Simulation summary

| formula | space group | case | theory | theoretical direct band gap [eV] | observed |
|---|---|---|---|---|---|
| Ba4GaTaO8 | C2/m | +1.2% uniaxial strain along [100] | DFT (r2SCAN) | 3.663 | - |
| HfO2 | P42/nmc | +4.5% biaxial strain in the (001) plane, other dimensions held | DFT (PBEsol) | 3.893 | unstrained HfO2 (phase not stated): smallest direct gap = 5.9 eV |
| WMoSe4 | P-3m1 | - | r2SCAN+rVV10 | 1.366 | WMoSe4 (alloy, P63/mmc): smallest direct gap = 1.6 eV (80 K, reflectance) |
| HfSi7C8 | P3m1 | - | GFN1-xTB (tight binding) | 1.345 | - |
| hexagonal La2O3 | - | - | GW (G₀W₀@PBE) | 5.797 | La2O3 (C-form, Ia-3): optical gap = 5.6 eV (film, onset of strong absorption, UV absorption edge) |
| YSc4N5 | C2/m | +2% biaxial strain in the (001) plane, other dimensions held | PBE0 | 2.568 | - |
| MgIn2Se4 | - | sheet | HSE06@PBE | 1.668 | - |
| GaBNP | P3m1 | at 10 GPa | GW (G₀W₀@PBE) | 1.592 | - |